Computed values

PBE predicts that Co2Ni2SiGe (space group P-6m2) (at a pressure of 6 GPa) has an atomic volume of 11.0 Å³ per atom.
LDA predicts that orthorhombic cesium tin tribromide has an E_form of -1.61 eV per atom.
PBEsol gives MnP-type iron monoarsenide (+1.5% biaxial strain in (100), no Poisson relaxation) a calculated bandgap energy of 0.00 eV. As measured, unstrained FeAs (Pnma) has a band gap of 0 eV (metallic, no gap).
PBE gives a sheet of MoSeTe (-3% uniaxial strain along a shortest lattice vector) a frequency of the lowest Γ-point optical mode (negative values denote imaginary frequencies) of 133.1 cm⁻¹.
WC gives Ni2GeSi (space group Pmn21) an electronic density of states near the Fermi level (within about 0.2 eV) of 0.279 states/eV per atom.
r²SCAN+rVV10 gives PbSi2CGe2 (space group P3m1) (+0.8% biaxial strain in the (0001) plane) an electronic density of states near the Fermi level (within about 0.2 eV) of 0.216 states/eV per atom, an elastic strain energy of 1.224 meV atom⁻¹ and an average in-plane stress (σ_xx + σ_yy)/2 (tensile > 0) of 1.445 GPa.
LDA predicts that the lanthanum manganese aluminum carbide La3Mn3Al2C2 (space group P-4m2) (at a pressure of 8 GPa) has a net spin moment of 0.59 μB/atom.
PBE gives Pb4S3Se (space group R-3m) (-1.6% axial strain in the [0001] direction) a calculated bandgap energy of 0.34 eV.
PBEsol gives NaI (space group Fm-3m) (remark: without LO-TO splitting) a highest-frequency Γ mode without LO–TO splitting of 118 cm⁻¹. In experiments on NaI (Fm-3m), the highest zone-centre phonon is 115 cm⁻¹ (film, far-infrared transmission).
PET-OMAD-S (machine-learned potential) gives a sheet of InTe (-1% biaxial strain in its plane) a frequency of the lowest Γ-point optical mode (negative values denote imaginary frequencies) of 28.70 cm⁻¹.
Stillinger-Weber (force field) predicts that Hg4S3Te (space group P3m1) has a bulk modulus B_0 of 60 GPa.
MS2 gives iridium dioxide (IrO2) (space group P42/mnm) (+2% (110) biaxial strain) an electronic density of states near the Fermi level (within about 0.2 eV) of 0.517 states/eV per atom.
PBE predicts that L21 Co2FeAl has a net spin moment of 1.25 μB/atom. In experiments on it, the saturation moment per atom is 1.35 μB (polycrystal, 4.2 K, SQUID magnetometry).
Stillinger-Weber (force field) predicts that the cadmium zinc selenide Cd3ZnSe4 (space group Pm) (at a pressure of 8 GPa) has an atomic volume of 23.4 Å³ per atom.
PBE gives the scandium gallium oxide ScGaO3 (space group Cm) (in the InGaO3 lattice) a calculated bandgap energy of 2.62 eV.
WC gives Ti2SiGe (space group Pmma) an electronic density of states near the Fermi level (within about 0.2 eV) of 0.531 states/eV per atom.